Within PW91, a (100)-oriented slab of platinum silicide (≈11 Å thick, Si → Al substitution at the outermost Si sites) is found to have a work function of 4.3 eV.
The (100) surface plane of LaPd₂Sb₂ (space group #129) (9.3 Å thick film) was studied in DFT (PBE), where its work function equals 4.1 eV.
Within vdW-DF-cx, the (101̄0) surface plane of HfZr₂N₃ (space group #164) (11.1 Å thick film) is found to have a work function of 3.4 eV.
The (001) surface plane of FeSi-type ruthenium monosilicide (space group #198) (4.7 Å thick film) was studied in DFT (PBE), where its work function equals 4.6 eV.
Within DFT (PBEsol), the (100) surface plane of MnP-type nickel monosilicide (space group #62) (12.7 Å thick film) is found to have a work function of 4.9 eV. When NiSi (Pnma) is measured, the work function is 4.84 eV (approximate value).
Within DFT (PBEsol), the (10-11) surface of RhPd (space group R-3m) (7.0 Å film) is found to have a work function of 5.1 eV.
The (001) surface of YB12 (space group Fm-3m) (11.2 Å film) was studied in DFT (PBE), where its work function equals 5.3 eV. In experiments on YB12 (Fm-3m), the work function is 4.59 eV (298 K).
Within DFT (r2SCAN), the (010) surface plane of Ta₂NbCN₂ (space group #38) (9.2 Å thick film) is found to have a work function of 4.6 eV.
The (001) surface plane of δ-titanium nitride (4.2 Å thick film) was studied in DFT (PBEsol), where its work function equals 2.7 eV. Measurements on TiN (Fm-3m) find a work function of 3.75 eV.
The (0001) surface plane of ScZn₃ (space group #194) (4.4 Å thick film) was studied in DFT (PBE), where its work function equals 4.2 eV.
Within rSCAN, a two-dimensional crystal of ordered FeS₀.₅Se₀.₅ (remark: doubtful) is found to have a work function of 4.9 eV.
The (010) surface plane of CaLa₅ (space group #12) (5.6 Å thick film) was studied in DFT (PBEsol), where its work function equals 2.0 eV.
The (001) surface plane of rammelsbergite (nickel diarsenide) (space group #58) (8.9 Å thick film) was studied in r2SCAN+rVV10, where its work function equals 5.0 eV.
Within DFT (PBEsol), a two-dimensional crystal of W₂ReS₅Se (remark: doubtful) is found to have a work function of 4.1 eV.
The (101̄0) surface plane of TiMoN₂ (space group #164) (7.4 Å thick film) was studied in DFT (PBE), where its work function equals 4.2 eV.
The (100) surface of RhGe (space group Pnma) (8.5 Å film) was studied in DFT (r2SCAN), where its work function equals 4.7 eV.
Within optB88-vdW, the (110) surface plane of B2 PtAl (19.7 Å thick film) is found to have a work function of 5.0 eV.
Within optB88-vdW, the (0001) surface plane of Pt₂Si₃ (space group #194) (12.1 Å thick film) is found to have a work function of 4.5 eV.
Within DFT (PBEsol), the (112̄0) surface plane of hexagonal yttrium disilicide (8.1 Å thick film) is found to have a work function of 4.0 eV. Measurements on YSi2 (phase not stated) find a work function of 3 eV.
The (010) surface plane of GeCSi₆ (space group #8) (7.3 Å thick film) was studied in DFT (PBEsol), where its work function equals 4.9 eV.
Within DFT-LDA, a two-dimensional crystal of niobium diselenide (space group #194) (1L) is found to have a work function of 5.8 eV. Experimentally, NbSe2 (P63/mmc) has a work function of 5.9 eV.
Within DFT (PBE), a (001)-oriented slab of tungsten (~14 Å thick) is found to have a work function of 4.1 eV.
Within DFT-LDA, the (100) surface plane of orthorhombic platinum monogermanide (5.7 Å thick film) is found to have a work function of 5.2 eV.
Within DFT (PBE), the (110) surface plane of NbFeCoSi (space group #216) (6.2 Å thick film) is found to have a work function of 4.3 eV.